Computed values

Crystal, Space group, Case, Functional, Remark, Result, observed
hexagonal SiO₂ (silica), P6₂22, "(0001)-plane biaxial strain: +1.5%, cell clamped out of plane", non-SCC DFTB (tight binding), -, "energy relative to the unstrained cell 5.485 meV/atom; mean in-plane stress, positive in tension 4.405 GPa", -
monoclinic NiP2, C2/c, -, MACE-MPA-0 (machine-learned potential), without LO-TO splitting, top optical phonon 375 cm-1, -
tetragonal Zr₅CN₄, I4/m, -, SCAN, -, density of states within about 0.2 eV of the Fermi level 0.288 states/eV per atom, -
monoclinic Sn₄Ge₄Se₇Te, Pm, under uniaxial strain of +2% in the [100] direction, HSE06@PBE, -, theoretical smallest direct gap 1.184 eV, -
monoclinic ordered Cd₀.₈Hg₀.₂Te, Cm, -, DFT (PBEsol), -, energy of formation -0.3 eV/atom, -
trigonal In₂Ga₄Sb₃As₃, P3m1, -, PET-OMat-S (machine-learned potential), -, bulk modulus 47 GPa, -
hexagonal HfFe₆Ge₆, P6/mmm, -, DFT (PBE), -, volume 14 Å³/atom, volume = 13.48 Å³/atom (diffraction)
rhombohedral In₂S₃ (indium sulfide), R3̄m, -, PBE+D3(BJ), -, density 4.898 g/cm³; mean distance to the nearest neighbour 2.583 Å; lattice constant a 3.810 Å; lattice constant c 26.36 Å; mean distance from the In site to its 6 nearest neighbours 2.674 Å, "In2S3 (β, I41/amd): density = 4.63 g/cm³ (300 K)"
HfTiBr8, P2, -, PET-MAD-S 1.6+D3(BJ) (machine-learned potential), -, volume 31 Å³/atom, -
monoclinic Sn₂PbSeTe₂, P2₁/m, -, PBE0@PBE, -, theoretical band gap 0.9 eV, -
HfZr4NbN6, Cm, -, LAK, -, theoretical band gap 0.0 eV, -
trigonal CdZnSeTe, P3m1, under uniaxial strain of -3% in the [11̄00] direction, Stillinger-Weber (force field), -, volume 28 Å³/atom, -
monoclinic Li₄InVO₆, Cm, biaxially strained by +1% in the (001) plane, PBE0, -, theoretical band gap 4.9 eV, -
CdZnTi2O6, R3, +0.5% biaxial strain in the (0001) plane, MACE-MPA-0 (machine-learned potential), -, "energy relative to the unstrained cell 0.627 meV/atom; mean in-plane stress, positive in tension 1.750 GPa", -
tetragonal ordered Ga₀.₂₅Al₀.₇₅N, P4̄m2, biaxially strained by -1.2% in the (110) plane, DFT (PBEsol), -, theoretical smallest direct gap 3.177 eV, "Ga0.25Al0.75N (alloy, wurtzite, P63mc): band gap = 5.25 eV (film, 300 K, deep-UV photoluminescence)"
hexagonal PdIn₃, P6₃/mmc, -, SevenNet-0 (machine-learned potential), doubtful: it relaxed to a cell whose proportions differ from the given one's by over 8%, volume 25 Å³/atom, -
monoclinic Ti₂SnMoS₈, C2/m, -, GFN1-xTB (tight binding), -, density of states within about 0.4 eV of the Fermi level 0.607 states/eV per atom, -
rhombohedral ordered Ge₀.₄Si₀.₆C, R3m, -, optB88-vdW, -, theoretical band gap 0.0 eV, -
NiPt, P-3m1, -, DFT (PBEsol), -, energy of formation 0.1 eV/atom, "NiPt (P4/mmm): formation enthalpy = -19 kJ/mol (298 K, calorimetry)"
orthorhombic SiZrO₄, Cmmm, 3 GPa, GW (G0W0@PBE), -, theoretical smallest direct gap 3.289 eV, -
rhombohedral ordered Ge₀.₁₂₅Si₀.₈₇₅, R3, biaxially strained by +0.8% in the (0001) plane, DFT (PBEsol), -, lattice constant a 9.470 Å; lattice constant c 5.715 Å; density 3.022 g/cm³; mean distance to the nearest neighbour 2.354 Å; shortest distance from Si to its first shell of neighbours 2.339 Å; longest distance from Si to its first shell of neighbours 2.434 Å, -
hexagonal TaMoSe₂Te₂, P6̄m2, -, PBE+D3(BJ), -, volume 22 Å³/atom, -
rhombohedral MnGeO₃ (manganese metagermanate), R3c, -, PBEsol+U, not the ground state, volume 10 Å³/atom, MnGeO3 (Pbca): volume = 12.20 Å³/atom (diffraction)
orthorhombic AgAl, Pmmn, biaxially strained by -1.2% in the (010) plane, DFT (PBE), -, lattice constant a 3.062 Å; lattice constant b 3.984 Å; lattice constant c 5.463 Å; density 6.720 g/cm³; mean distance to the nearest neighbour 2.692 Å; shortest distance from Ag to its first shell of neighbours 2.692 Å, -